Simulation summary

Task: estimate the SCAN+rVV10 result for LaHfN2 in R-3m.
Answer: mean atomic volume 14.0 A^3/atom

Q: What does PBEsol give for CsKMnF2Cl4 in I-4m2?
A: The mean atomic volume is 25.0 A^3/atom.

Q: What does MACE-MPA-0 (machine-learned potential) give for WMoRuCo in Pmm2?
A: The mean atomic volume is 14.0 A^3/atom.

Task: estimate the r2SCAN+D3(BJ)-ATM result for ordered Hg0.4Mg0.6S0.6Te0.4 in R3m.
Answer: mean atomic volume 27.4 A^3/atom

Task: estimate the MACE-MPA-0+D3(BJ) (machine-learned potential) result for Bi3AsS2Se4 in Cm.
Answer: mean atomic volume 26.0 A^3/atom

Q: What does rVV10 give for SeOCl2 in P21/m?
A: The mean atomic volume is 23.8 A^3/atom.

Task: estimate the PBEsol result for Ti8NbVCo2 in I4/mmm ((001) in-plane biaxial strain of +1%).
Answer: mean atomic volume 15.0 A^3/atom

Q: What does HSE06 give for Mg6ZnSi in Pm-3?
A: The mean atomic volume is 20.0 A^3/atom.

Task: estimate the HSE06+D3(BJ) result for TiPt2Se6 in P-3m1 (P = 8 GPa).
Answer: mean atomic volume 18.1 A^3/atom

Task: estimate the LDA result for AgAlSnTe3S in P1.
Answer: mean atomic volume 29.3 A^3/atom

Q: What does PBEsol give for In3YSb2Te6 in Cm?
A: The mean atomic volume is 32.2 A^3/atom.

Task: estimate the vdW-DF-C09 result for Cs3AuC4N4 in R3c.
Answer: mean atomic volume 23.3 A^3/atom

Q: What does HSE06 give for Ta3W2Mo in Cmmm?
A: The mean atomic volume is 16.7 A^3/atom.

Task: estimate the HISS result for GeSiCSn in Cc (P = 5 GPa).
Answer: mean atomic volume 16.8 A^3/atom

Q: What does HSE06 give for Li2S in Pnma?
A: The mean atomic volume is 14.2 A^3/atom.
In experiments on Li2S (Fm-3m), the volume is 15.62 Å³/atom (diffraction).

Task: estimate the SG4 result for MgTaN2 in I41/amd.
Answer: mean atomic volume 10.0 A^3/atom

Task: estimate the PET-OMAD-S (machine-learned potential) result for Ta2Si in I4/mcm.
Answer: mean atomic volume 15.8 A^3/atom

Q: What does HSE06 give for L10 MnPd in P4/mmm (+1% biaxial strain in the (001) plane)?
A: The mean atomic volume is 15.6 A^3/atom.
Experiment gives unstrained MnPd (P4/mmm) a volume of 14.84 Å³/atom (diffraction).

Task: estimate the HSE06 result for ordered K0.5Na0.5CuSe in P-3m1 ((0001) in-plane biaxial strain of -1%).
Answer: mean atomic volume 22.1 A^3/atom

Q: What does r2SCAN+rVV10 give for Pb3Sn2SeTe4 in I4mm (-1.2% uniaxial strain parallel to [100])?
A: The mean atomic volume is 32.1 A^3/atom.

Q: What does r²SCAN give for ordered Cd1.5Zn0.5In in P4/mmm?
A: The mean atomic volume is 21.9 A^3/atom.

Task: estimate the r²SCAN result for SrMg2H6 in P4/mmm (P = 12 GPa).
Answer: mean atomic volume 10.4 A^3/atom

Task: estimate the PBEsol result for FeGe in Pm-3m.
Answer: mean atomic volume 11.6 A^3/atom
Measurements on FeGe (P213) find a volume of 12.89 Å³/atom (diffraction).

Task: estimate the r2SCAN+rVV10 result for BaCu2GeSe4 in I222 ((001) in-plane biaxial strain of -0.75%).
Answer: mean atomic volume 25.1 A^3/atom